Calculated properties

At the DFT-PBEsol level, Y6AsBi3Sb2 in No. 5 (uniaxial strain ε = +3% along [100]) shows an average DOS within approximately ±0.4 eV of the Fermi level of 0.187 states/eV per atom, an energy relative to the unstrained structure of 5.344 meV atom⁻¹ and a σ_uniaxial (tensile > 0) of 2.143 GPa. At the DFT-PBEsol level, Ag2BiAsSe4 in Imma (at 2 GPa) shows an average DOS within approximately ±0.4 eV of the Fermi level of 0.176 states/eV per atom. At the WC level, Bi5GeS5 in C2/m shows an average DOS within approximately ±0.4 eV of the Fermi level of 0.378 states/eV per atom. According to DFT-HSE06, TiTaHfCo6Si6 in No. 42 (P = 15 GPa) has an average DOS within approximately ±0.4 eV of the Fermi level of 0.292 states/eV per atom. According to r2SCAN+rVV10, Ni6Fe5Si in No. 12 has an average DOS within approximately ±0.4 eV of the Fermi level of 0.591 states/eV per atom, an electron spin polarization in an energy window around EF of -48.29 % and a max. atomic spin moment ms of 2.999 Bohr magnetons. At the DFT-r2SCAN level, Al2CoIr2VTi2 in No. 115 (ordered P-4m2 structure with 33% unlike-atom pairs) shows an average DOS within approximately ±0.4 eV of the Fermi level of 0.454 states/eV per atom, an electron spin polarization in an energy window around EF of -21.96 %, a max. atomic spin moment ms of 1.971 Bohr magnetons and an E − E(P-4m2 order, 100% unlike pairs) of 138.4 meV atom⁻¹. At the rMS-RPBEl level, SnSc3C2 in No. 194 shows an average DOS within approximately ±0.4 eV of the Fermi level of 0.552 states/eV per atom. At the DFT-PBEsol level, K2NiF4-type CrSr2O4 (moments aligned in the same direction) shows an average DOS within approximately ±0.4 eV of the Fermi level of 0.337 states/eV per atom, an electron spin polarization in an energy window around EF of 88.78 % and a max. atomic spin moment ms of 1.467 Bohr magnetons. According to WC, Bi6Y5La in No. 12 (uniaxial strain ε = -0.8% along [100]) has an average DOS within approximately ±0.4 eV of the Fermi level of 0.179 states/eV per atom. According to DFT-HSE06, VTiW2O8 in No. 65 (remark: not the ground state) has an average DOS within approximately ±0.4 eV of the Fermi level of 0.128 states/eV per atom, an electron spin polarization in an energy window around EF of 10.07 % and a max. atomic spin moment ms of 1.614 Bohr magnetons. According to rev-vdW-DF2, Ti3Si5C8 in No. 156 has an average DOS within approximately ±0.4 eV of the Fermi level of 0.455 states/eV per atom, an electron spin polarization in an energy window around EF of 4.71 % and a max. atomic spin moment ms of 0.219 Bohr magnetons. According to DFT-r2SCAN, BiCrS2 in No. 166 has an average DOS within approximately ±0.4 eV of the Fermi level of 0.131 states/eV per atom and a max. atomic spin moment ms of 2.870 Bohr magnetons. According to DFT-PBEsol, ordered Co3Al0.5Ga0.5Si2 in No. 191 has an average DOS within approximately ±0.4 eV of the Fermi level of 0.776 states/eV per atom, an arithmetic mean of the Voigt and Reuss shear moduli of 111.5 GPa, a Young's modulus E in the Hill approximation of 279.9 GPa, an elastic stiffness coefficient c11 of 342.9 GPa, an elastic stiffness coefficient c12 of 119.8 GPa and an elastic stiffness coefficient c13 of 106.8 GPa. At the MS-PBEl level, PtMn2Ti in No. 123 (moments aligned in the same direction) shows an average DOS within approximately ±0.4 eV of the Fermi level of 0.628 states/eV per atom, an electron spin polarization in an energy window around EF of -69.04 % and a max. atomic spin moment ms of 3.414 Bohr magnetons. At the DFT-r2SCAN level, AlGa4Fe in No. 140 shows an average DOS within approximately ±0.4 eV of the Fermi level of 0.398 states/eV per atom, an electron spin polarization in an energy window around EF of -32.35 % and a max. atomic spin moment ms of 1.593 Bohr magnetons. At the DFT-PBEsol level, SnNiRe in No. 215 (P = 20 GPa) shows an average DOS within approximately ±0.4 eV of the Fermi level of 0.874 states/eV per atom and a max. atomic spin moment ms of 0.000 Bohr magnetons. At the rev-vdW-DF2 level, TaZrHf2S8 in No. 156 (P = 8 GPa) shows an average DOS within approximately ±0.4 eV of the Fermi level of 0.235 states/eV per atom. According to optB88-vdW, L10 FePt (+0.8% biaxial strain parallel to (001)) (remark: not the ground state) has an average DOS within approximately ±0.4 eV of the Fermi level of 1.307 states/eV per atom and a max. atomic spin moment ms of 2.905 Bohr magnetons. Experimentally, FePt (P4/mmm) has an ordered moment of 2.8 μB (for Fe, by neutron diffraction, on a bulk sample). According to vdW-DF-cx, Zr3SnSe6Te2 in No. 156 (P = 4.5 GPa) has an average DOS within approximately ±0.4 eV of the Fermi level of 0.256 states/eV per atom. At the DFT-r2SCAN level, AlCo4Mn3 in No. 69 shows an average DOS within approximately ±0.4 eV of the Fermi level of 0.728 states/eV per atom, an electron spin polarization in an energy window around EF of 49.80 % and a max. atomic spin moment ms of 3.085 Bohr magnetons. According to DFT-r2SCAN, In3B3N4P2 in No. 156 (with the lattice vectors of Ga3B3N4P2) has an average DOS within approximately ±0.4 eV of the Fermi level of 0.125 states/eV per atom. According to DFT-r2SCAN, Zr7HfC4O in No. 160 has an average DOS within approximately ±0.4 eV of the Fermi level of 0.403 states/eV per atom, an arithmetic mean of the Voigt and Reuss shear moduli of 85.39 GPa, a Young's modulus E in the Hill approximation of 216.9 GPa, an elastic stiffness coefficient c11 of 323.1 GPa, an elastic stiffness coefficient c12 of 88.57 GPa and an elastic stiffness coefficient c13 of 81.92 GPa. According to DFT-HSE06, RuFeN4 in No. 18 has an average DOS within approximately ±0.4 eV of the Fermi level of 0.175 states/eV per atom. According to DFT-PBEsol, Pt4Ru4Mo4W3Ta in No. 71 (-1.5% biaxial strain parallel to (001)) has an average DOS within approximately ±0.4 eV of the Fermi level of 0.649 states/eV per atom and a mean in-plane stress σ∥ (positive = tensile) of -8.073 GPa.